DFT results

When Sc₇Ge₂Te₂ (Imm2) ([001] axis strained uniaxially by +1.5%) is calculated with GGA-PBEsol, the volume is 21.8 Å³ per atom. When C6H8FNS2 (P41) is calculated with r2SCAN+D3(BJ)-ATM, the volume is 9.9 Å³ per atom. We ran PET-OMAD-S (machine-learned potential) on ordered BeS₀.₅Se₀.₅ (I4̄2d) ((100) plane strained biaxially by -1%) and found that its volume is 15.3 Å³ per atom. When Nb₃W₄Mo (I4/mmm) is calculated with PET-OMAD-S (machine-learned potential), the volume is 16.3 Å³ per atom. We ran MACE-MPA-0 (machine-learned potential) on TiCo₂Al (P4/mmm) and found that its volume is 12.4 Å³ per atom. As measured, GaS (P63/mmc) has a volume of 21.57 Å³/atom (diffraction). When gallium(II) sulfide (GaS) (Fm3̄m) is calculated with PET-MAD-S 1.6 (machine-learned potential), the volume is 17.6 Å³ per atom. When Y₂ZnAl (P4/mmm) is calculated with r²SCAN, the volume is 23.0 Å³ per atom. Experiment gives Nb2O5 (C2/c) a volume of 11.91 Å³/atom (diffraction). When niobium pentoxide (Nb₂O₅) (C2/m) is calculated with PET-MAD-S 1.6+D3(BJ) (machine-learned potential) (remark: doubtful: it relaxed to a cell whose proportions differ from the given one's by over 8%), the volume is 16.8 Å³ per atom. Experimentally, unstrained RuGa (Pm-3m) has a volume of 13.64 Å³/atom (diffraction). When B2 RuGa (Pm3̄m) ((001) plane strained biaxially by +0.75%) is calculated with HSE06, the volume is 13.5 Å³ per atom. We ran PET-OMAD-S (machine-learned potential) on Al₇N₃As₃Sb (Imm2) and found that its volume is 17.0 Å³ per atom. We ran SevenNet-0 (machine-learned potential) on Zr₃TaV₈ (R3m) and found that its volume is 16.2 Å³ per atom. When TaW₇ (Immm) is calculated with PET-MAD-S 1.6 (machine-learned potential), the volume is 16.2 Å³ per atom. When TiMo₂Cu (P4mm) is calculated with LAK, the volume is 15.5 Å³ per atom. We ran GGA-PBEsol on Co₅Ge (P3̄m1) and found that its volume is 10.9 Å³ per atom. In the lab, AlH3 (Pnnm) at ambient pressure shows a volume of 9.52 Å³/atom (293 K, diffraction). When alpha-alane (aluminum hydride) (pressure: 5 GPa) is calculated with vdW-DF-C09, the volume is 7.4 Å³ per atom. We ran GFN1-xTB (tight binding) on Ga₅N₄P (I4̄m2) ((001) plane strained biaxially by +1%) and found that its volume is 14.9 Å³ per atom. When CSi₅ (C222) ((010) plane strained biaxially by +1.5%) is calculated with GGA-PBEsol, the volume is 16.5 Å³ per atom. We ran WC on SrNiPdSi (P6₃mc) and found that its volume is 19.4 Å³ per atom. We ran GGA-PBEsol on Ca₂Co₂N₃ (C2/m) (pressure: 15 GPa) and found that its volume is 11.1 Å³ per atom. When Mg₃RuPd₂InGe₂ (Amm2) is calculated with BEEF-vdW, the volume is 17.6 Å³ per atom. Measurements on Ni3Sn (Fm-3m) find a volume of 13.37 Å³/atom (diffraction). We ran MACE-MPA-0 (machine-learned potential) on D03 Ni₃Sn and found that its volume is 13.0 Å³ per atom. We ran r²SCAN on RbK4CuSb2 (R-3m) and found that its volume is 36.5 Å³ per atom. When In2TiF6 (P-3m1) (+0.8% uniaxial strain along [1-100]) is calculated with PET-MAD-S 1.6 (machine-learned potential), the volume is 16.0 Å³ per atom. As measured, GaN (P63mc) has a volume of 11.52 Å³/atom (diffraction). When zinc-blende gallium nitride (F4̄3m) is calculated with SevenNet-0 (machine-learned potential), the volume is 11.7 Å³ per atom. When unstrained CaGeO3 (P-1) is measured, the volume is 14.31 Å³/atom (diffraction). When wollastonite-type calcium metagermanate ((001) plane strained biaxially by +2.4%) is calculated with rigid-ion Morse (force field), the volume is 14.8 Å³ per atom. When Ba4Co4SiGe3 (I4mm) (-0.5% biaxial strain in the (001) plane) is calculated with N12, the volume is 25.5 Å³ per atom. We ran SevenNet-l3i5 (machine-learned potential) on CrRh₆Ag (P4/mmm) and found that its volume is 14.5 Å³ per atom. We ran PET-OMat-S (machine-learned potential) on Au₂Ag₂SnBi (Cmcm) and found that its volume is 21.9 Å³ per atom. When ZrScTi₂Ni₈Zn₄ (I4/mmm) is calculated with r²SCAN, the volume is 13.0 Å³ per atom. When Cd₃Zn₃SeTe₅ (P2/m) (pressure: 6 GPa) is calculated with CHGNet 0.3.0 (machine-learned potential), the volume is 23.4 Å³ per atom. When MoOs₃ (Pmmn) ((100) plane strained biaxially by -0.75%) is calculated with GGA-PBEsol, the volume is 14.1 Å³ per atom. When Ti₂CdI₄ (C2/m) ((001) plane strained biaxially by -0.8%) is calculated with SOGGA, the volume is 30.6 Å³ per atom.